Computed values

We ran r²SCAN+D3(BJ) on HgO (mercuric oxide) (P63mc) (remark: doubtful: it relaxed to a cell whose proportions differ from the given one's by over 8%) and found that its volume per atom is 16.8 Å³/atom. Measurements on HgO (Imm2) find a volume of 16.13 Å³/atom (diffraction).